Calculated properties

Formula; Symmetry; System; Theory; Result; measured
tetragonal SnGeSi14; P-42m; -; GFN1-xTB (tight binding); "c44 51.66 GPa; Poisson's ratio ν_H in the Hill approximation 0.282; empirical-model Hv 6.354 GPa; longitudinal wave speed c_L in a polycrystal 7.192 km/s; shear sound speed (polycrystalline) 3.960 km/s; θ_D from elastic constants 464.7 K"; -
tetragonal CaSnTi2O6; P4/mmm; -; MACE-MPA-0 (machine-learned potential); c44 84.55 GPa; -
rhombohedral In5GaN6; R3; -; GFN1-xTB (tight binding); "c44 25.71 GPa; Poisson's ratio ν_H in the Hill approximation 0.325; empirical-model Hv 4.798 GPa; longitudinal wave speed c_L in a polycrystal 4.484 km/s; shear sound speed (polycrystalline) 2.283 km/s; θ_D from elastic constants 299.1 K"; -
trirutile-type Li2TiF6; -; on the lattice of Li2MnF6; PET-OMat-S+D3(BJ) (machine-learned potential); "c44 33.77 GPa; Poisson's ratio ν_H in the Hill approximation 0.283; longitudinal wave speed c_L in a polycrystal 5.946 km/s; shear sound speed (polycrystalline) 3.271 km/s; θ_D from elastic constants 497.2 K"; -
trigonal Al2NP; P3m1; -; PBEsol; c44 47.25 GPa; -
trigonal SrSi2; P-3m1; -; MACE-MPA-0 (machine-learned potential); "c44 48.39 GPa; Poisson's ratio ν_H in the Hill approximation 0.268; longitudinal wave speed c_L in a polycrystal 5.759 km/s; shear sound speed (polycrystalline) 3.243 km/s; θ_D from elastic constants 376.0 K"; SrSi2 (P4332): Debye temperature = 380 K (polycrystal, from elastic constants, quoted from Hashimoto et al.)
rhombohedral In2Al3NP4; R3m; -; GFN1-xTB (tight binding); "c44 23.78 GPa; Poisson's ratio ν_H in the Hill approximation 0.329; empirical-model Hv 3.950 GPa; longitudinal wave speed c_L in a polycrystal 5.474 km/s; shear sound speed (polycrystalline) 2.765 km/s; θ_D from elastic constants 330.6 K"; -
rhombohedral InGaPSb; R3m; at 3 GPa; optB88-vdW; "c44 25.01 GPa; Poisson's ratio ν_H in the Hill approximation 0.301; longitudinal wave speed c_L in a polycrystal 4.483 km/s; shear sound speed (polycrystalline) 2.390 km/s; θ_D from elastic constants 264.5 K"; -